Calculated properties

1. WMo2Al in No. 131: DFT (r2SCAN) mean atomic volume 15.2 Å³ per atom
2. BiPO4 in Pmn21: DFT (r2SCAN) mean atomic volume 13.5 Å³ per atom; vs measured: BiPO4 (P21/m): volume = 13.44 Å³/atom (diffraction)
3. HfZrFeNi in No. 216: DFT (r2SCAN) mean atomic volume 16.1 Å³ per atom
4. ScRhIn2 in No. 63: DFT (r2SCAN) mean atomic volume 20.2 Å³ per atom
5. Sr2Ru2Ga3 in No. 12: DFT (r2SCAN) mean atomic volume 21.5 Å³ per atom
6. FePd7 in No. 225: DFT (r2SCAN) mean atomic volume 14.7 Å³ per atom
7. MgCO3 (magnesium carbonate) in No. 150: DFT (r2SCAN) mean atomic volume 9.4 Å³ per atom; vs measured: MgCO3 (R-3c): volume = 9.30 Å³/atom (diffraction)
8. Zr3RhPd2Zn3 in No. 189: DFT (r2SCAN) mean atomic volume 17.0 Å³ per atom
9. FrF3 in P212121: DFT (r2SCAN) mean atomic volume 22.7 Å³ per atom
10. Ca3Al4Si6 in No. 164: DFT (r2SCAN) mean atomic volume 21.0 Å³ per atom
11. AgNiF3 in R-3c: r2SCAN+U mean atomic volume 12.2 Å³ per atom
12. EuVSi2O7 in No. 5: r2SCAN+U mean atomic volume 11.7 Å³ per atom
13. Ni15CuZn4 in No. 123: DFT (r2SCAN) mean atomic volume 10.9 Å³ per atom
14. Y3Ga2Si2 in C2/m: DFT (r2SCAN) mean atomic volume 21.6 Å³ per atom
15. KSr2OsO5 in No. 71: DFT (r2SCAN) mean atomic volume 15.2 Å³ per atom
16. AgBi3Se5 in No. 12: r2SCAN+rVV10 mean atomic volume 27.4 Å³ per atom